As measured, NiAs2 (Pnnm) has a volume of 16.29 Å³/atom (diffraction). When rammelsbergite (NiAs₂) [Pnnm] is calculated with r2SCAN, the volume per atom is 16.3 A^3/atom.
We ran r2SCAN on KZr₂O₂N [R3m] and found that its heat of formation is -2.47 eV atom⁻¹.
We ran r2SCAN on Ta₃VN₄ [P6̄m2] and found that its decomposition energy ΔE_d (compound minus competing phases) is 56 meV/atom and its DOS at E_F is 0.05 per eV per atom.
We ran r2SCAN+rVV10 on As₄S₆ [Fd3̄m] and found that its hole effective mass in the lightest direction is 1.19 m_e, its hole effective mass in the heaviest direction is 1.19 m_e, its splitting between the spin-up and spin-down valence band maxima is 0.00 eV and its separation ΔE between the top valence band and the next lower band at the hole band edge is 0.00 eV.